DFT results

When Mg1 O4 S4 Zn7 in Cm is calculated with PBEsol, the volume is 15.2 Å³/atom.
When Ag1 Au1 In3 Sn1 in Pmm2 (at p = 1.5 GPa) is calculated with PET-MAD-S 1.6 (machine-learned potential) (remark: without LO-TO splitting), the top optical phonon is 150 cm-1.
We ran r²SCAN on C5 Ta2 Ti2 W1 in P3m1 (at the lattice parameters of Ta2WMo2C5) and found that its calculated band gap is 0.00 eV.
When InGa3P2As2 in Cm is calculated with PET-OMAD-S (machine-learned potential), the energy of formation is -0.31 eV/atom.
When Cd3 S2 Se4 Zn3 in P3m1 is calculated with r²SCAN (remark: without LO-TO splitting), the top optical phonon is 320 cm-1.
We ran HSE06 on Al1 Mg1 P1 Se1 in R3m and found that its mean electron mass is 0.37 m_e.
We ran LDA on C1 Cd1 Hf2 in R3m and found that its density of states within about 0.2 eV of the Fermi level is 0.589 states/eV per atom and its mean Fermi velocity is 3.320 10⁵ m/s.
We ran r²SCAN on Br1 Cl4 Cs2 I1 Th1 in Cm and found that its highest zone-centre vibration of the computed cell is 283.0 cm⁻¹ and its energy of mixing from Cs2ThCl4Br2 and Cs2ThCl4I2 in the C2/m structure is 4.042 meV/atom.
When C1 Ga2 Ti6 in P4/mmm is calculated with WC, the calculated band gap is 0.00 eV.
We ran PBEsol on HfRu2B2 in I4/mmm (at 4 GPa) and found that its lowest optical phonon at the zone centre (negative if imaginary) is 127.8 cm⁻¹.
When Ca2 N2 S1 in C2/c (+0.8% uniaxial strain parallel to [010]) is calculated with HSE06, the volume is 18.2 Å³/atom.
We ran GFN1-xTB (tight binding) on Ag4 Br1 Cl3 in I-42m (+1.5% uniaxial strain parallel to [001]) and found that its volume is 28.7 Å³/atom.
We ran GAM on ringwoodite (Mg2SiO4) (+1.5% uniaxial strain parallel to [111]) and found that its volume is 9.7 Å³/atom. Experiment gives unstrained Mg2SiO4 (Fd-3m) a volume of 9.36 Å³/atom (diffraction).
When Ag1 Nb8 in I4/mmm ((001) plane strained biaxially by -1%) is calculated with PET-OMat-S (machine-learned potential), the energy relative to the unstrained cell is 2.318 meV/atom and the mean in-plane stress, positive in tension is -2.060 GPa.
We ran r²SCAN on Al1 Ba4 Ga1 Te8 in Pm and found that its volume is 37.4 Å³/atom.
When Co1 Ni1 Pt2 in P2/m ((001) plane strained biaxially by +2.4%) is calculated with r²SCAN+SOC, the density of states within about 0.2 eV of the Fermi level is 0.574 states/eV per atom, the largest spin moment on one atom is 2.121 μB and the largest orbital moment on one atom, in size is 0.071 μB.
We ran LDA on Cu2 In3 Pd1 Y3 in P-62m and found that its volume is 19.9 Å³/atom.
When Ni3InSn2 in P6/mmm (-3% biaxial strain in the (0001) plane) is calculated with vdW-DF-cx, the density of states within about 0.2 eV of the Fermi level is 0.413 states/eV per atom, the energy relative to the unstrained cell is 25.19 meV/atom and the mean in-plane stress, positive in tension is -8.484 GPa.
When As1 Be2 P1 Sr1 in I4mm is calculated with HSE06, the calculated band gap is 1.27 eV.
We ran r²SCAN+rVV10+SOC on Sr4 Te3 in R-3m (+2% uniaxial strain parallel to [11-20]) and found that its energy relative to the unstrained cell is 1.850 meV/atom and its uniaxial stress, positive in tension is 0.737 GPa.
We ran PBEsol on Cr1 Mo3 V6 in Amm2 and found that its volume is 13.4 Å³/atom.
When Mo2 Ti3 in I4/mmm is calculated with r²SCAN+D3(BJ), the calculated band gap is 0.00 eV.
When La2 Ru1 Se1 in P4/mmm is calculated with MACE-MPA-0 (machine-learned potential), the lowest optical phonon at the zone centre (negative if imaginary) is -70.38 cm⁻¹.
When SrCaHf2O6 in Pmc21 is calculated with PBEsol, the bulk modulus is 163 GPa.
When As2 Ir2 Zr1 in I4/mmm (at the lattice parameters of ZrCo2As2) is calculated with r²SCAN, the mean distance to the nearest neighbour is 2.405 Å and the mean distance from the Ir site to its 4 nearest neighbours is 2.358 Å.
When Ti1 V4 W1 in F-43m ((001) plane strained biaxially by +2%) is calculated with WC, the calculated band gap is 0.00 eV.
We ran PBEsol on C1 Nb1 Sn1 Ti1 in P63mc and found that its volume is 14.9 Å³/atom.
When Cd1 Mg1 S3 Zn1 in P1 is calculated with PBEsol, the hole mass (harmonic mean over directions) is 0.441 m_e, the shear modulus (Hill average) is 21.97 GPa, the Young's modulus (Hill average) is 59.23 GPa, the Poisson's ratio (Hill average) is 0.348 and the longitudinal speed of sound in a polycrystal is 5.015 km/s.
When Ba2Pb2P2O in I4/mmm is calculated with GAM, the energy of formation is -0.51 eV/atom.
When Mo1 Nb2 W3 in P4/mmm is calculated with HISS, the elastic constant C33 is 489.4 GPa, the elastic constant C44 is 83.14 GPa, the Poisson's ratio (Hill average) is 0.334, the longitudinal speed of sound in a polycrystal is 5.477 km/s, the transverse speed of sound in a polycrystal is 2.737 km/s and the elastic Debye temperature is 361.0 K.
We ran r²SCAN on rhombohedral Sb in R-3m and found that its highest zone-centre vibration of the computed cell is 161.0 cm⁻¹.
When MnWPt10 in C2/m is calculated with r²SCAN-L (remark: not the ground state), the net moment is 0.40 μB/atom.